DFT results

According to r2SCAN, Ni2CuIn2 [P-3m1] has a cell parameter a of 4.148 Å, a lattice constant c of 5.288 Å, a theoretical density of 8.654 g/cc, an average distance from each atom to its closest neighbor of 2.518 Å and a minimum atomic pair distance r_min of 2.508 Å. At the HSE06 level, Cs2TlSb [P21/m] shows a cell parameter a of 7.871 Å, a unit-cell edge length b of 4.802 Å, a lattice constant c of 11.26 Å, a theoretical density of 4.861 g/cc, an average distance from each atom to its closest neighbor of 3.459 Å and a cell angle beta (conventional cell) of 108.2 degrees. According to r2SCAN, a Rh_Fe center in K3NaFe2O8 [P-3m1] (1-in-6 replacement) has a cell parameter a of 5.790 Å, a lattice constant c of 7.516 Å, a mean distance between the dopant and its 4 nearest neighbours of 1.779 Å and a relative change in mean atomic volume of 1.122 %. According to r2SCAN, Ti3Ir [Fm-3m] has a cell parameter a of 6.263 Å, a theoretical density of 9.078 g/cc, an average distance from each atom to its closest neighbor of 2.712 Å and a minimum atomic pair distance r_min of 2.712 Å. According to HSE06, Cd3Hg2Se2Te3 [Cm] has a cell parameter a of 15.02 Å, a unit-cell edge length b of 4.539 Å, a lattice constant c of 11.08 Å, a theoretical density of 6.475 g/cc, an average distance from each atom to its closest neighbor of 2.736 Å and a cell angle beta (conventional cell) of 119.7 degrees. At the r2SCAN level, Nb3Au2 [I4/mmm] shows a cell parameter a of 3.399 Å and a lattice constant c of 15.31 Å. Experiment gives it a = 3.38, c = 15.18 Å (diffraction). According to PBEsol, a Si_Al center (site 1 of 4) in NiCu5Al4 [P3m1] (Si doping level: 3.57%) has a cell parameter a of 2.655 Å, a lattice constant c of 21.13 Å, a mean distance between the dopant and its 12 nearest neighbours of 2.691 Å and a relative change in mean atomic volume of -0.250 %. At the r2SCAN level, Zr2MoGe2 [P4/mbm] shows a cell parameter a of 6.827 Å, a lattice constant c of 3.832 Å, a theoretical density of 7.878 g/cc, an average distance from each atom to its closest neighbor of 2.625 Å and a minimum atomic pair distance r_min of 2.540 Å. At the r2SCAN level, Y4CSn2 [I4/mmm] shows a cell parameter a of 4.790 Å, a lattice constant c of 15.94 Å, a theoretical density of 5.495 g/cc, an average distance from each atom to its closest neighbor of 2.664 Å and a minimum atomic pair distance r_min of 2.395 Å. At the r2SCAN level, a Pb_Ga center (site 2 of 2) in InGaPAs [Cm] (Pb doping level: 12.5%) shows a cell parameter a of 13.64 Å, a unit-cell edge length b of 4.139 Å, a lattice constant c of 7.164 Å, a mean distance between the dopant and its 4 nearest neighbours of 2.765 Å and a relative change in mean atomic volume of 2.581 %. According to PBEsol, Nb substituting for Co in CsCl-type CoSi [Pm-3m] (12.5% Nb) has a cell parameter a of 2.817 Å, a mean distance between the dopant and its 8 nearest neighbours of 2.509 Å and a relative change in mean atomic volume of 6.353 %. According to HSE06, CsRbK2Pt2Te4 [C2] has a cell parameter a of 9.124 Å, a unit-cell edge length b of 10.76 Å, a lattice constant c of 8.032 Å, a theoretical density of 5.622 g/cc, an average distance from each atom to its closest neighbor of 3.041 Å and an average distance from Pt to its 4 nearest neighbors of 2.650 Å. According to r2SCAN, a F_O center (next to 2 Ge) in YAlGeO5 [Pbam] (1-in-20 replacement) has a cell parameter a of 7.228 Å, a unit-cell edge length b of 8.418 Å, a lattice constant c of 5.677 Å, a mean distance between the dopant and its 2 nearest neighbours of 2.215 Å and a relative change in mean atomic volume of 1.985 %. At the r2SCAN level, Ni substituting for Au in Y2Rh3Au [R-3m] (1 in 4) shows a cell parameter a of 5.382 Å, a lattice constant c of 12.87 Å, a mean distance between the dopant and its 6 nearest neighbours of 2.558 Å and a relative change in mean atomic volume of -1.760 %. At the r2SCAN level, a Te_S center in ordered PbS0.25Se0.75 [P-1] (1-in-4 replacement) shows a cell parameter a of 4.357 Å, a unit-cell edge length b of 7.549 Å, a lattice constant c of 7.548 Å, a mean distance between the dopant and its 6 nearest neighbours of 3.183 Å and a relative change in mean atomic volume of 1.784 %. According to r2SCAN, a P_C center (site 2 of 4) in ordered Sn0.125Si0.875C [Fmm2] (P doping level: 6.25%) has a cell parameter a of 6.364 Å, a unit-cell edge length b of 12.71 Å, a lattice constant c of 8.959 Å, a mean distance between the dopant and its 4 nearest neighbours of 2.187 Å and a relative change in mean atomic volume of 3.606 %.